The (111) surface of Mg3Ga (Pm-3m) (5.0 Å film) was studied in DFT (PBEsol) (remark: doubtful), where its mean density of states in a window of roughly ±0.2 eV centred on E_F equals 0.416 states/eV per atom. the Au4SnY (101) surface (No. 123) (13.5 Å thin film) was studied in DFT (PBEsol), where its mean density of states in a window of roughly ±0.2 eV centred on E_F equals 0.386 states/eV per atom. A neutral Al-on-Ti antisite (site 1 of 2) in Ti6CuAl (P-6m2) (24-atom cell) was studied in DFT (r2SCAN), where its mean radial displacement of the defect's first coordination shell (positive outward) equals -0.011 angstrom and its largest displacement magnitude among host-lattice atoms equals 0.072 angstrom. Within DD-PBE0, MgCd5S6 (R3) is found to have a computed widest band gap in the vicinity of the Fermi level of 2.828 eV and a computed electronic gap between occupied and empty levels of 2.828 eV. Within hybrid DFT (HSE06), the (0001) surface of Au2In3 (P63/mmc) (19.9 Å film) is found to have a computed band gap of 0.00 eV. A neutral In-site vacancy (site 1 of 2) in Cu2In2S6Si (No. 9) (44-atom supercell, elemental reference states) was studied in SevenNet-l3i5 (machine-learned potential), where its E_form equals 2.55 eV. Within DFT (r2SCAN), P2Pd7Sc (No. 139) is found to have a mean density of states in a window of roughly ±0.4 eV centred on E_F of 0.361 states/eV per atom. Within DFT (PBEsol), substitutional Be on the Ni site (14-fold site) in GeNi2 (No. 194) (1 out of 24) is found to have a substitution energy E_sub of 0.19 eV. Within DFT (PBEsol), Hg substituting for Al in Al2O3 (Pbcn) (1 in 16) (remark: doubtful: the cell isn't fully relaxed) is found to have a cell spin magnetic moment of 1 μB and a largest local magnetic moment (spin contribution) of 0.219 μB. Within hybrid DFT (HSE06), Cd substituting for Rh (site 2 of 2) in NbRh (Pmma) (16.7% Cd) is found to have a mean density of states in a window of roughly ±0.4 eV centred on E_F of 0.489 states/eV per atom. AsCdGePSn (No. 1) was studied in DFT (PBEsol), where its mean density of states in a window of roughly ±0.4 eV centred on E_F equals 0.130 states/eV per atom. Within DFT-LDA, VWC2 (P4/mmm) is found to have a computed band gap of 0.00 eV. Within r2SCAN-L, Hf2TaSe6 (C2/m) (remark: doubtful: it includes the strain energy of another functional's geometry) is found to have a formation energy from the elements of -1.25 eV per atom. Within DFT (r2SCAN), CuHf4RhTi3Zr3 (No. 160) is found to have a computed band gap of 0.00 eV. Within hybrid DFT (HSE06), Hf substituting for Bi in La2BiO2 (I4/mmm) (11.1% Hf) is found to have a mean density of states in a window of roughly ±0.4 eV centred on E_F of 0.173 states/eV per atom. Within MACE-MPA-0 (machine-learned potential), Al4CoNi5Ta2 (No. 139) is found to have a formation energy from the elements of -0.50 eV per atom. A neutral Ni-site vacancy (site 3 of 3) in Ni3Zn (No. 139) (32-atom supercell) was studied in r2SCAN+rVV10, where its mean density of states in a window of roughly ±0.4 eV centred on E_F equals 0.841 states/eV per atom, its degree of spin polarisation around E_F equals -50.52 %, its cell spin magnetic moment equals 9.323 μB and its largest local magnetic moment (spin contribution) equals 0.610 μB. Within DFT (r2SCAN), a neutral O interstitial in K4Ta3BiO12 (Im-3m) (40-atom cell) is found to have a largest displacement magnitude among host-lattice atoms of 0.337 angstrom. Within DFT (r2SCAN), neutral antisite Ti on the Al sublattice (site 2 of 2) in Al2Co2Ir2MnTi (No. 115) (32-atom supercell, elemental reference states) is found to have an E_form of 0.27 eV. Within DFT (PBEsol), a (001)-oriented film of GeScTb (~8 Å thick) is found to have a length of lattice vector a of 4.186 angstrom, an average nearest-neighbor distance ⟨d_NN⟩ of 2.932 angstrom and a separation of the outermost nuclei along the surface normal of 5.296 angstrom. Within BEEF-vdW, Mg3RhGa2 (Immm) is found to have a mean density of states in a window of roughly ±0.2 eV centred on E_F of 0.452 states/eV per atom. the Hf6MnZn5 (001) surface (No. 71) (20.5 Å thin film) was studied in r2SCAN+rVV10, where its work function Φ equals 4.52 eV. Within PBEsol0, CaAgSb (Pnma) is found to have a volume of 24.2 Å³/atom. Measurements on it find a volume of 24.75 Å³/atom (diffraction). Within DFT (PBEsol), CsGdZnTe3 (Cmcm) is found to have a largest local magnetic moment (spin contribution) of 6.934 μB.